Simulation summary

crystal & space group & case & theory & theoretical E$_g$ [eV] & expt. \\
\hline
hexagonal La2O3 & P-3m1 & - & LDA & 3.71 & band gap = 6.0 eV (approximate) \\
RuIr & R$\bar{3}$m & +1.2% shear strain between [0001] and [1-100] & LAK & 0.00 & - \\
ordered WSe$_{0.25}$Te$_{1.75}$ & P3m1 & - & HSE06@PBE & 1.03 & - \\
Rb$_2$Sn$_2$O$_3$ & R$\bar{3}$m & -0.5% biaxial strain in the (0001) plane & HSE06@PBE & 1.87 & - \\
epsilon-indium monoselenide & P$\bar{6}$m2 & -0.8% biaxial strain in the (0001) plane & GW (G0W0@PBE) & 1.01 & unstrained InSe (P-6m2): band gap = 1.31 eV (4 K, near-band-edge photoluminescence peak) \\
Ba3SrNb2O9 & P63/mmc & at 6 GPa & revPBE & 3.40 & - \\
zinc oxide (ZnO) & F$\bar{4}$3m & - & GW (G0W0@PBE) & 1.74 & band gap = 3.27 eV (zinc blende) \\
BaAg$_2$S$_2$ & P$\bar{3}$m1 & +3% biaxial strain in the (10-10) plane, other dimensions held & PBE+D3(BJ) & 0.78 & - \\
In$_3$Al$_2$GaO$_9$ & P$\bar{3}$m1 & on the lattice of La3Al2GaO9 & PBE & 0.00 & - \\
NaCa$_2$LaTi$_4$O$_{12}$ & P$\bar{4}$2m & +1.6% biaxial strain in the (100) plane & rev-vdW-DF2 & 1.83 & - \\
In2GaAlAs4 & Pm & +2% biaxial strain in the (001) plane & LDA & 0.00 & - \\
AlNbC$_2$ & P3m1 & - & PBEsol & 0.00 & - \\